First-principles data

Compound & Symmetry & Theory & Remark & Formation energy [eV per atom] & experiment \\
\hline
TeBiBr & P3m1 & RPA@r2SCAN & - & -0.6 & formation enthalpy -0.4394 eV/atom (298 K, from decomposition vapour pressure data) \\
PbSeTeZn & R3m & r2SCAN+rVV10 & - & -0.5 & - \\
In3N2 & R-3m & r2SCAN+D3(BJ) & - & 0.1 & - \\
N2NbV & P3m1 & RPA@r2SCAN & doubtful: it includes the strain energy of another functional's geometry & -0.7 & - \\